When Ba2SrLaRuZnO8 (Amm2) is calculated with DFT-r2SCAN, the formation enthalpy is -2.58 eV/atom.
We ran DFT-r2SCAN on ordered PbSe0.4Te0.6 (I4/mmm) and found that its formation enthalpy is -0.56 eV/atom.
We ran rVV10 on Sc2Bi2Sb2Te9 (Cm) and found that its formation enthalpy is -0.49 eV/atom.
When Hf2In5 (P4/mbm) is calculated with DFT-HSE06 (remark: doubtful: it includes the strain energy of another functional's geometry), the formation enthalpy is -0.22 eV/atom.
We ran r2SCAN+D4 on a 2D slab of In2S2Se (R-3m) (1L nanosheet) and found that its formation enthalpy is -0.70 eV/atom.
We ran PET-MAD-S 1.6 (machine-learned potential) on NaSnF2Cl (P21/m) and found that its formation enthalpy is -2.30 eV/atom.
When MgZr2Sn (I4/mmm) is calculated with DFT-r2SCAN, the formation enthalpy is -0.37 eV/atom.
We ran rVV10 on Ti2Sn3S6Se4 (C2/m) and found that its formation enthalpy is -0.72 eV/atom.
When TiRh5 (Cmmm) is calculated with PET-OMAD-S (machine-learned potential), the formation enthalpy is -0.41 eV/atom.
We ran MS1 on Cs6Sn2Bi3Sb3 (P1) (remark: doubtful: it includes the strain energy of another functional's geometry) and found that its formation enthalpy is -0.37 eV/atom.
We ran optB88-vdW on CaYPt2 (Amm2) (remark: doubtful: it includes the strain energy of another functional's geometry) and found that its formation enthalpy is -1.20 eV/atom.
We ran SCAN+rVV10 on Al4Zr4Te3Se (I4mm) (remark: doubtful: it includes the strain energy of another functional's geometry) and found that its formation enthalpy is -0.32 eV/atom.
When Zn6Se5Te (P31m) is calculated with DFT-HSE06, the formation enthalpy is -0.81 eV/atom.
We ran PET-OMat-S+D3(BJ) (machine-learned potential) on Mo2S3Te (P2/m) and found that its formation enthalpy is -0.82 eV/atom.
When Cs2ThCl6 (Fm-3m) is calculated with MACE-MPA-0 (machine-learned potential), the formation enthalpy is -2.30 eV/atom. As measured, Cs2ThCl6 (P-3m1) has a formation enthalpy of -2128 kJ/mol (298 K, solution calorimetry in hydrochloric acid).
When Pt8AgAu (P2/m) is calculated with r2SCAN+SOC, the formation enthalpy is 0.00 eV/atom.